GGA-PBEsol run on isoferroplatinum (FePt3) (remark: not the ground state) finished: volume per atom = 14.3 A^3/atom; vs observed: volume 14.42 Å³/atom (diffraction)
GGA-PBE run on Hf3Ni3Sb4 (I-43d) finished: volume per atom = 18.7 A^3/atom
GGA-PBEsol run on Zn4CI4 (I4/mmm) finished: volume per atom = 21.7 A^3/atom
MACE-MPA-0 (machine-learned potential) run on BSbO4 (P6422) finished: volume per atom = 14.9 A^3/atom
r2SCAN+D3(BJ) run on LiAg2Sb (Fm-3m) finished: volume per atom = 18.4 A^3/atom
GGA-PBEsol run on ZnBi5 (P-62m), external pressure of 6 GPa finished: volume per atom = 25.9 A^3/atom
GGA-PBEsol run on CdHgAsI (R3m), biaxial ε∥ = +0.75%, (11-20) plane finished: volume per atom = 33.8 A^3/atom
SevenNet-l3i5 (machine-learned potential) run on BaSO3 (P21/m) finished: volume per atom = 17.1 A^3/atom
LDA run on ordered Si0.5Ge0.5 (Pmma), biaxial ε∥ = +2%, (010) plane finished: volume per atom = 21.3 A^3/atom
vdW-DF-cx run on YLuO3 (I4/mcm) finished: volume per atom = 13.7 A^3/atom
GGA-PBE run on Nd2SbO2 (I4/mmm), +2% biaxial strain in the (110) plane (remark: doubtful: the cell may not be fully relaxed) finished: volume per atom = 22.2 A^3/atom
r²SCAN run on Cu2ScGaO4 (Imm2) finished: volume per atom = 11.9 A^3/atom